Computed values

Q: What does MACE-MPA-0 (machine-learned potential) give for MgHf2Ti in P4/mmm?
A: The volume is 21.0 Å³/atom.

Task: estimate the hybrid DFT (HSE06) result for ZrSi2-type HfSi$_2$ (+1% (010) biaxial strain).
Answer: volume 16.4 Å³/atom
Experimentally, unstrained HfSi2 (Cmcm) has a volume of 16.23 Å³/atom (diffraction).

Task: estimate the DFT-PBEsol result for 312 MAX phase Ti$_3$C$_2$Ge.
Answer: volume 12.0 Å³/atom

Q: What does hybrid DFT (HSE06) give for Mg6HgSe3Te4 in R3m?
A: The volume is 30.8 Å³/atom.

Task: estimate the vdW-DF-C09 result for AlGaN$_2$ in R3m (+1.6% (0001) biaxial strain).
Answer: volume 11.4 Å³/atom

Q: What does hybrid DFT (HSE06) give for ZrAlSe in P4/nmm?
A: The volume is 19.6 Å³/atom.

Task: estimate the MS2 result for LuRh3B2 in P6/mmm.
Answer: volume 12.8 Å³/atom

Q: What does mBEEF give for wurtzite BeSe in P63mc (+1.5% biaxial strain in the (11-20) plane)?
A: The volume is 17.5 Å³/atom.